HSE06+D3 predicts that Sn6H12N3OP (R3m) has a volume of 17.3 A^3/atom.

MN15-L gives Na3Li3Zn2NiO6 (P31m) a highest spin moment of any atom of 1.725 Bohr magnetons.

revTPSS predicts that Ru2B3 (P6_3/mmc) (+1.12% shear, axes [11-20] and [0001]) has a density of states within about 0.2 eV of the Fermi energy of 0.203 states/eV per atom.

r²SCAN gives CdGeTe2 (P4/mmm) a density ρ of 6.674 g/cm^3, an average nearest-neighbour interatomic distance of 3.011 Å, a length of lattice vector a of 4.258 Å, a unit-cell edge length c of 6.042 Å and a mean distance d_avg of the 6 nearest atoms from the Cd site of 3.014 Å.

r²SCAN gives VSnS4 (I-4) an enthalpy of formation of -0.59 eV per atom.

CHGNet 0.3.0 (machine-learned potential) gives Ba3OsSb2O6 (P-3m1) a volume of 18.6 A^3/atom.

r²SCAN+D3(BJ) gives C2F6Se (P21/m) (remark: doubtful: it includes the strain energy of another functional's geometry) an enthalpy of formation of -1.25 eV per atom.

rev-vdW-DF2 gives ordered Bi2S1.5Te1.5 (Cm) (biaxial ε_∥ = -3%, (0001) plane) (remark: doubtful: it relaxed to a cell whose proportions differ from the given one's by over 8%) a calculated bandgap of 0.44 eV. In experiments on unstrained Bi2S1.5Te1.5 (alloy, R-3m), the band gap is 0.2 eV (ARPES at 10-80 K).

r²SCAN gives RuCo2AlC (P4/mmm) a density of states within about 0.2 eV of the Fermi energy of 0.406 states/eV per atom, an electron spin polarization in an energy window around E_F of -5.05 % and a highest spin moment of any atom of 0.914 Bohr magnetons.

HSE predicts that Mn2AlZn (P4/mmm) (remark: doubtful) has a bulk modulus B of 81 GPa.

GGA-PBEsol gives SrO2 (Pnma) (+1% biaxial strain in the (010) plane) a calculated minimum vertical band gap of 2.867 eV.

r²SCAN+rVV10 predicts that ordered Sn0.5Si0.5C3 (Amm2) (+2% [010] uniaxial strain, lateral dimensions fixed) has an average nearest-neighbour interatomic distance of 1.543 Å, a shortest Sn–neighbor distance in the first coordination shell of 2.217 Å and a distance from tin to the furthest atom in its first coordination sphere of 2.217 Å.